DFT results

Within revPBE, ZnCdMg2O4 [P3m1, #156] (P3m1 atomic arrangement with 20% mixed pairs) (remark: doubtful: it includes the strain energy of another functional's geometry) is found to have an energy relative to the P3m1 order with 40% unlike pairs of 7.480 meV/atom.
Within DFT (PBEsol), Pb6ZrBa [P4/mmm, #123] is found to have a density of states within about 0.2 eV of the Fermi level of 0.698 states/eV per atom.
Within DFT (r2SCAN), SnTi2PbO6 [P4/mmm, #123] is found to have a calculated band gap of 1.53 eV.
BaPt2Te3 [P41212] was studied in DFT (PBE), where its formation energy equals -0.78 eV per atom.
Within DFT (PBE), wurtzite aluminium antimonide [P6_3mc, #186] (+2.4% equibiaxial strain in (0001), other strain components zero) is found to have an energy relative to the unstrained cell of 12.06 meV/atom and a mean in-plane stress, positive in tension of 2.687 GPa.
Ca3AsF3 [Pm-3m, #221] was studied in PBE0@PBE, where its calculated band gap equals 3.98 eV.
Within DFT (PBE), NiSi2 [Fm-3m] (at 4.5 GPa) is found to have a lattice constant a of 5.391 Å, a density of 4.869 g/cm³, a mean distance to the nearest neighbour of 2.334 Å, a shortest distance from Si to its first shell of neighbours of 2.334 Å, a longest distance from Si to its first shell of neighbours of 2.334 Å and a change in volume of -2.913 %. Experimentally, NiSi2 (Fm-3m) at ambient pressure has a density of 4.83 g/cm³. Experimentally, NiSi2 (cubic, Fm-3m) at ambient pressure has a = 5.416 Å.
α-sodium iridate (biaxially strained by -1.5% in the (001) plane) was studied in SevenNet-0 (machine-learned potential), where its energy relative to the unstrained cell equals 2.953 meV/atom and its mean in-plane stress, positive in tension equals -2.670 GPa.
Al2O3 (aluminum(III) oxide) [R3m, #160] (biaxially strained by -3% in the (0001) plane) was studied in DFT (PBE), where its lowest optical phonon at the zone centre (negative if imaginary) equals 166.7 cm⁻¹.
Within DFT (r2SCAN), AuTe2I [Pmma, #51] (biaxially strained by +1.2% in the (001) plane) (remark: doubtful) is found to have a density of states within about 0.2 eV of the Fermi level of 0.107 states/eV per atom.
Within DFT (r2SCAN), TiReS4 [P-6m2] (remark: doubtful: it includes the strain energy of another functional's geometry) is found to have a formation energy of -0.85 eV per atom.
Within DFT (PBEsol), Pt4SiGe3 [Pm, #6] (biaxially strained by +1% in the (010) plane) is found to have a calculated band gap of 0.00 eV.
Within DFT (r2SCAN), InAlPAs [Pmm2] (remark: without LO-TO splitting) is found to have a highest zone-center phonon of 400 cm⁻¹.
Within PW91, SiGe [P63/mmc] is found to have a density of states within about 0.2 eV of the Fermi level of 0.365 states/eV per atom and a mean Fermi velocity of 11.05 10⁵ m/s.
Within DFT (PBE), GeSi2 [Imm2] (+1.6% biaxial strain in the (001) plane) is found to have a calculated band gap of 0.28 eV.
A sheet of BiSb5Se3Te6 (-1.5% uniaxial strain along a shortest lattice vector) was studied in DFT (PBEsol), where its electron effective mass equals 0.10 electron masses.
Within PET-OMat-S (machine-learned potential), Ir6ZrMgSi4 [P6/mmm, #191] is found to have a formation energy of -0.57 eV per atom.
Within DFT (PBEsol), AlFeLa2O6 [R-3, #148] (+2.4% [1-100] uniaxial strain) (remark: doubtful: the cells may be in different spin or electronic states, so their differences needn't come from the stated change) is found to have a volume of 11.5 Å³ per atom.
Rh3Cr [Pm-3m, #221] was studied in DFT (r2SCAN) (remark: doubtful; without LO-TO splitting), where its highest zone-center phonon equals 229 cm⁻¹.
Within WC, MoMnNi2 [P4/mmm] (remark: not the ground state; doubtful) is found to have a mean Fermi velocity of 3.071 10⁵ m/s.
Within PET-OMat-S (machine-learned potential), PbGeC2 [P-4m2, #115] (remark: without LO-TO splitting) is found to have a highest zone-center phonon of 617 cm⁻¹.
Within DFT (r2SCAN), FeCl2 (iron dichloride) [R-3m, #166] (biaxially strained by +1.5% in the (0001) plane) is found to have a density of states within about 0.2 eV of the Fermi level of 0.759 states/eV per atom, a mean Fermi velocity of 1.560 10⁵ m/s, a spin polarisation near the Fermi level of -100 % and a largest spin moment on one atom of 3.615 μB. Measurements on unstrained FeCl2 (R-3m) find an ordered moment of 4.5 μB (for Fe, neutron diffraction).
Ga4PtRhLi2 [R-3m, #166] was studied in DFT (r2SCAN), where its volume equals 13.9 Å³ per atom.
Within PET-MAD-S 1.6 (machine-learned potential), TiHf3N4 [I4/mmm, #139] is found to have a volume of 11.2 Å³ per atom.